With SevenNet-l3i5 (machine-learned potential), we obtain for titanium orthosilicate (Pmma, no. 51) (remark: without LO-TO splitting) a highest Γ-point phonon frequency of 1110 cm^-1. Calculations on GaIn$_{2}$O$_{6}$Sc (R3, no. 146) (-2.4% (0001) biaxial strain) with DFT-PBE (remark: without LO-TO splitting) yield a highest Γ-point phonon frequency of 626 cm^-1. Calculations on manganese(II) telluride (Fm$\bar{3}$m, no. 225) with DFT-r2SCAN (remark: not the ground state; without LO-TO splitting) yield a highest Γ-point phonon frequency of 109 cm^-1. As measured, MnTe (F-43m) has a highest zone-centre phonon of 190 cm⁻¹ (film, 17 K, Raman scattering). Calculations on NaNdS2 (R-3m) (-0.5% biaxial strain in the (0001) plane) with DFT-PBE (remark: without LO-TO splitting) yield a highest Γ-point phonon frequency of 245 cm^-1. Calculations on GePbSi$_{10}$ (Cm, no. 8) with PET-OMat-S (machine-learned potential) (remark: without LO-TO splitting) yield a highest Γ-point phonon frequency of 483 cm^-1. With DFT-PBE, we obtain for GeO$_{4}$Si (Cmmm, no. 65) (uniaxially strained by -2.4% along [100]) (remark: without LO-TO splitting) a highest Γ-point phonon frequency of 874 cm^-1. With PET-OMat-S (machine-learned potential), we obtain for Cl$_{2}$Cu$_{6}$STe (C2, no. 5) (remark: without LO-TO splitting) a highest Γ-point phonon frequency of 319 cm^-1. With PET-OMAD-S (machine-learned potential), we obtain for AlAs$_{2}$Ga$_{2}$N (I$\bar{4}$m2, no. 119) (remark: without LO-TO splitting) a highest Γ-point phonon frequency of 452 cm^-1. With GFN1-xTB (tight binding), we obtain for InGa3N3As (P3m1) (remark: without LO-TO splitting) a highest Γ-point phonon frequency of 472 cm^-1. Calculations on C$_{4}$SiSn (P3m1, no. 156) with MACE-MPA-0 (machine-learned potential) (remark: without LO-TO splitting) yield a highest Γ-point phonon frequency of 1096 cm^-1. Calculations on FeH$_{6}$MgPb (F$\bar{4}$3m, no. 216) with SevenNet-0 (machine-learned potential) (remark: without LO-TO splitting) yield a highest Γ-point phonon frequency of 1902 cm^-1. Calculations on Cu2GaAlO4 (P-3m1) with DFT-r2SCAN (remark: without LO-TO splitting) yield a highest Γ-point phonon frequency of 794 cm^-1. With DFT-PBE, we obtain for a 2D sheet of Pb$_{2}$SSe (remark: without LO-TO splitting) a highest Γ-point phonon frequency of 237 cm^-1. With DFT-PBE, we obtain for tungsten triselenide (P$\bar{4}$2$_{1}$m, no. 113) (remark: without LO-TO splitting) a highest Γ-point phonon frequency of 348 cm^-1. Calculations on c-boron phosphide (uniaxially strained by -3% along [110]) with PBE+D3(BJ) (remark: without LO-TO splitting) yield a highest Γ-point phonon frequency of 860 cm^-1. Measurements on unstrained BP (zinc blende, F-43m) find a highest zone-centre phonon of 794 cm⁻¹ (300 K, Raman scattering). With PET-MAD-S 1.6 (machine-learned potential), we obtain for tantala (Cmmm, no. 65) (under an applied pressure of 5 GPa) (remark: without LO-TO splitting) a highest Γ-point phonon frequency of 859 cm^-1. Calculations on Ga$_{2}$PSb (P$\bar{4}$m2, no. 115) (+1.5% (001) biaxial strain) with DFT-PBEsol (remark: without LO-TO splitting) yield a highest Γ-point phonon frequency of 314 cm^-1. With DFT-PBEsol, we obtain for MoRu2Al (Fm-3m) (at 6 GPa) (remark: without LO-TO splitting) a highest Γ-point phonon frequency of 332 cm^-1. With DFT-PBE, we obtain for lanthanum niobate (P$\bar{4}$m2, no. 115) (remark: without LO-TO splitting) a highest Γ-point phonon frequency of 610 cm^-1. Measurements on LaNbO4 (C2/c) find a highest zone-centre phonon of 803 cm⁻¹ (at room temperature, by Raman spectroscopy, on a polycrystal). With PET-OMat-S (machine-learned potential), we obtain for NiFe2 (I4/mmm) (remark: without LO-TO splitting) a highest Γ-point phonon frequency of 281 cm^-1. Calculations on AlGaSb$_{2}$ (P3m1, no. 156) with PET-MAD-S 1.6 (machine-learned potential) (remark: without LO-TO splitting) yield a highest Γ-point phonon frequency of 329 cm^-1. With PBE+D3(BJ), we obtain for carbon (Fd$\bar{3}$m, no. 227) (+2% (001) biaxial strain) (remark: without LO-TO splitting) a highest Γ-point phonon frequency of 1273 cm^-1. Experimentally, unstrained C (diamond, Fd-3m) has a highest zone-centre phonon of 1332 cm⁻¹ (single crystal, Raman). With MACE-MPA-0 (machine-learned potential), we obtain for AgGeNi$_{2}$ (Fm$\bar{3}$m, no. 225) (remark: without LO-TO splitting) a highest Γ-point phonon frequency of 191 cm^-1. Calculations on K$_{4}$Sb$_{3}$ (Cmcm, no. 63) with PET-OMat-S (machine-learned potential) (remark: without LO-TO splitting) yield a highest Γ-point phonon frequency of 163 cm^-1.